{"formula": "Mg2Al3GaO8", "sg": "Cm", "xc": "DFT-PBEsol", "vt (polycrystal) [km s⁻¹]": 5.070, "Debye characteristic temperature from elastic data [K]": 813.2}
{"formula": "Al2 Br2 S1 Se1", "sg": "P-1", "xc": "rVV10", "remark": "doubtful: it relaxed to a cell whose proportions differ from the given one's by over 8%", "atomic volume [Å³ per atom]": 27.3}
{"formula": "Ba1 Cs1 Sb1", "sg": "P4/nmm", "xc": "DD-RSH-CAM", "theoretical Eg^dir [eV]": 1.776}
{"formula": "Cs4Na4PoTe3", "sg": "I4mm", "xc": "vdW-DF-C09", "atomic volume [Å³ per atom]": 39.4}
{"formula": "zincblende CaSe", "xc": "DFT-PBEsol", "direction-averaged lattice contribution to the thermal conductivity at 300 K [W/m-K]": 5.381, "orientation-averaged phonon thermal conductivity at 300 K for isotopically pure material [W/m-K]": 5.492}
{"formula": "S2 Sn5 Te3", "sg": "Cm", "case": "biaxially strained by -1% in the (001) plane", "xc": "DFT-PBEsol", "atomic volume [Å³ per atom]": 27.6}
{"formula": "cubic BN", "case": "ε_[001] = +2.4%, uniaxial", "xc": "DFT-r2SCAN", "remark": "without LO-TO splitting", "highest Γ-point phonon frequency [cm⁻¹]": 1026, "expt.": "unstrained BN (zinc blende (cubic), F-43m): highest zone-centre phonon 1056 cm⁻¹ (Raman scattering)"}
{"formula": "N1 O1 Ta1", "sg": "C2/m", "case": "biaxially strained by -0.8% in the (001) plane", "xc": "DFT-r2SCAN", "d_max from Ta to its first coordination shell [Å]": 2.312, "strain component in the direction normal to (001) [%]": 0.493}